DFT results

Ca₃Ga₂As₂S₂ (R3̄m) was studied in r2SCANh, where its magnetic moment equals 0.00 μB per atom.

RbAgZrS3 (Cmcm) was studied in DD-RSH-CAM with spin-orbit coupling, where its calculated energy band gap equals 2.05 eV.

RaAg₂GeS₄ (I222) was studied in DFT (r2SCAN), where its r2SCAN high-frequency relative permittivity equals 5.66.

Within DFT (r2SCAN), a (101̄1) slab of LaPdIn (P6̄2m) is found to have a surface energy γ of 1.10 J/m^2.

InAl2AsP2 (Cmc21) was studied in hybrid DFT (HSE06), where its calculated energy band gap equals 2.29 eV.

A (101̄4) slab of Ca₃Ta₄O₁₂F₂ (R3̄m) was studied in DFT (r2SCAN), where its surface energy γ equals 1.23 J/m^2.

Lu₂Cr₃O₁₂ (Fddd) was studied in DFT (r2SCAN), where its formation energy per atom equals -2.44 eV atom⁻¹.

Within HSE06 with spin-orbit coupling where it matters, at 300 K, In₂Se₂S (I4₁md) is found to have a m*_DOS,h (HSE06) of 0.83 m₀.

Within DFT (r2SCAN), FeCoNi2Rh3Zn3 (R3m) is found to have a theoretical density of 9.71 g/cm^3, a cohesive energy of the solid of 4.20 eV atom⁻¹ and a density of states at the Fermi energy of 0.526 per eV per atom.

The (100) surface of LiCa7Mg16F48 (C2) was studied in DFT (r2SCAN) (remark: perhaps lowered by a distortion), where its surface energy γ equals 0.85 J/m^2.

Within hybrid DFT (HSE06), CsBaCaH₃S (P4/nmm) is found to have a calculated energy band gap of 3.77 eV.

Within DFT (r2SCAN), ScHfSn (P4/nmm) is found to have a volume of 23.3 A^3/atom.

Within DFT (r2SCAN), a (1 1 0) slab of Fe₅Co₄ (I4/mmm) is found to have a surface energy γ of 2.68 J/m^2.

LiGaO₂ (P3̄m1) was studied in r2SCAN+rVV10, where its volume equals 10.0 A^3/atom. In the lab, LiGaO2 (Pna21) shows a volume of 10.75 Å³/atom (diffraction).

Within r2SCAN+rVV10, NaBaBe₃As₃ (P4/nmm) is found to have a formation energy per atom of -0.69 eV atom⁻¹.

wittichenite (BiCu₃S₃) was studied in DFT (r2SCAN), where its rigidity modulus equals 15 GPa and its elastic modulus (E) equals 41 GPa.